Task: estimate the TM result for rhombohedral In$_{2}$O$_{3}$ (R3m).
Answer: average volume per atom 14 A^3/atom
Experiment gives In2O3 (R-3c) a volume of 12.61 Å³/atom (diffraction).